With PBEsol, we obtain for hexagonal La2O2S [P-3m1] (-1.2% biaxial strain in the (10-10) plane) (remark: without LO-TO splitting) a top zone-centre optical mode of 412 1/cm.
With HSE06@PBE, we obtain for LaLuAl2O6 [R32] a calculated bandgap of 7.3 eV.
Calculations on filled skutterudite SrFe₄Sb₁₂ with PBE yield an a-axis length of 9.219 Å. Experimentally, it has a = 9.177 Å (powder X-ray diffraction).
With LDA, we obtain for delta-hafnium mononitride (at the lattice parameters of HfC) (remark: without LO-TO splitting) a top zone-centre optical mode of 446 1/cm.
With PBE, we obtain for PdNiGe₂ [P2₁/m, No. 11] an a-axis length of 5.609 Å, a cell length b of 3.552 Å, a c lattice constant of 6.103 Å, a D_calc of 8.477 g/cc, a mean distance to the closest neighbouring atom of 2.421 Å and a lattice parameter β (conventional cell) of 90.27 degrees.
Calculations on ordered Mg₀.₅Zn₀.₅O [P4/mmm, No. 123] (biaxially strained by +1.5% in the (001) plane) with PBEsol yield a cell volume per atom of 10 Å³/atom.
Calculations on MgZnSi2O6 [Cm] with MACE-MPA-0 (machine-learned potential) yield an isotropic shear modulus μ (Hill approximation) of 50.49 GPa, a Hill-averaged Young's modulus of 124.3 GPa, an isotropic Poisson ratio (VRH) of 0.231, a longitudinal sound speed in the polycrystalline material of 6.250 km s⁻¹, a shear sound speed (polycrystalline) of 3.696 km s⁻¹ and a θ_D from elastic constants of 550.4 K.
Calculations on Sc2InAlN4 [P2/m] (-1.5% biaxial strain in the (001) plane) with LDA yield a cell volume per atom of 10 Å³/atom.
With PBE0@PBE, we obtain for BaPbHf₂O₆ [P4/mmm, No. 123] a calculated direct band gap of 5.690 eV.
With PBE, we obtain for ZrTi₂MoN₄ [P4/mmm, No. 123] a mean density of states in a window of roughly ±0.2 eV centred on E_F of 0.506 states/eV per atom.
With PET-OMat-S (machine-learned potential), we obtain for V₆AlSiC₄ [P6̄m2, No. 187] a cell volume per atom of 11 Å³/atom.
Calculations on a sheet of MgCaCl4 with PBE+D3 yield an IP of 8.5 eV.
With PET-OMat-S (machine-learned potential), we obtain for ordered W₀.₃₇₅Mo₀.₆₂₅N [P3̄m1, No. 164] (-1% axial strain in the [11̄00] direction) a strain energy of 1.663 meV per atom and a σ (uniaxial, tension positive) of -5.044 GPa.
Calculations on Hf₃CN₂ [C2/m, No. 12] with PET-MAD-S 1.6 (machine-learned potential) (remark: without LO-TO splitting) yield a top zone-centre optical mode of 612 1/cm.
Calculations on La₂SbO₂ [I4/mmm, No. 139] (at the lattice parameters of La₂BiO₂) with PBEsol (remark: doubtful) yield a mean density of states in a window of roughly ±0.2 eV centred on E_F of 0.172 states/eV per atom.
Calculations on Ge4Se3Te [Pm] (-3% biaxial strain in the (001) plane, other dimensions held) with vdW-DF-cx yield a calculated bandgap of 0.0 eV.
Calculations on sinoite (disilicon dinitride oxide) (-1.2% axial strain in the [100] direction) with HSE06@PBE yield a calculated direct band gap of 6.702 eV.
With PBE+U, we obtain for YPbCo₃O₇ [Cm, No. 8] an a-axis length of 11.13 Å, a cell length b of 11.39 Å, a c lattice constant of 5.308 Å and a lattice parameter β (conventional cell) of 90.40 degrees.
Calculations on Co₄Ni₃Cu [Pmmm, No. 47] (under 4 GPa pressure) with LDA yield a magnetic moment of 1.0 μB/atom.
Calculations on 2H-carborundum [P6₃mc, No. 186] (-1% axial strain in the [0001] direction) with GW (G₀W₀@PBE) yield a calculated bandgap of 3.2 eV. As measured, unstrained SiC (2H, P63mc) has a band gap of 3.2 eV.
With PBEsol, we obtain for Rh₆PbGe [P6̄m2, No. 187] (remark: doubtful: it includes the strain energy of another functional's geometry) a formation energy from the elements of 0.0 eV/atom.
Calculations on Ba₂ZrTiO₆ [P4/mmm, No. 123] (biaxially strained by -2.4% in the (001) plane) with PBE (remark: doubtful) yield a hole effective mass (harmonic mean over directions) of 1.175 m_0.
With PBEsol, we obtain for Ga₃AlNAs₃ [Pm, No. 6] a formation energy from the elements of -0.3 eV/atom.
With PET-MAD-S 1.6 (machine-learned potential), we obtain for ordered Sn₀.₀₆₂₅Ge₀.₁₈₇₅Si₀.₇₅ [Cm, No. 8] (biaxially strained by +2.4% in the (100) plane) a cell volume per atom of 22 Å³/atom.